DFT results

3R-WS2 (#160) was studied in r2SCAN+D3(BJ), where its volume equals 18.0 Å³/atom. In the lab, it shows a volume of 17.74 Å³/atom (diffraction).

Mg2AlSn (#139) was studied in SCAN+rVV10, where its volume equals 20.8 Å³/atom.

Ta2VC2 (#166) was studied in PET-OMat-S (machine-learned potential), where its volume equals 12.0 Å³/atom.

CsCl-type SrTe (Pm-3m) was studied in vdW-DF3-opt2, where its volume equals 33.0 Å³/atom.

Ca2Ga3Ge (Cm) was studied in PBEsol, where its volume equals 20.7 Å³/atom.

BaAu2Ga (#166) was studied in AM05, where its volume equals 25.4 Å³/atom.

Within rVV10, ScAlCl6 (#5) is found to have a volume of 24.2 Å³/atom.

TaTiSi2 (#31) was studied in PBEsol, where its volume equals 14.7 Å³/atom.

Within PET-OMAD-S (machine-learned potential), Ba2AgCuS4 (#123) is found to have a volume of 24.2 Å³/atom.

Ba2AgO2I (#166) was studied in PET-OMAD-S (machine-learned potential), where its volume equals 28.0 Å³/atom.

Within HSE06, Li2Pd3O4 (#71) is found to have a volume of 11.1 Å³/atom.

Within PBEsol, Sc6YGaO12 (#148) is found to have a volume of 11.9 Å³/atom.